Simulation summary

We ran PET-OMat-S (machine-learned potential) on ordered Sn0.2Si0.8 (R3m) and found that its cell volume per atom is 23.2 A^3/atom. Experimentally, WB2 (P6/mmm) has a volume of 8.03 Å³/atom (diffraction). When AlB2-type WB2 (P6/mmm) is calculated with BLYP, the cell volume per atom is 9.2 A^3/atom.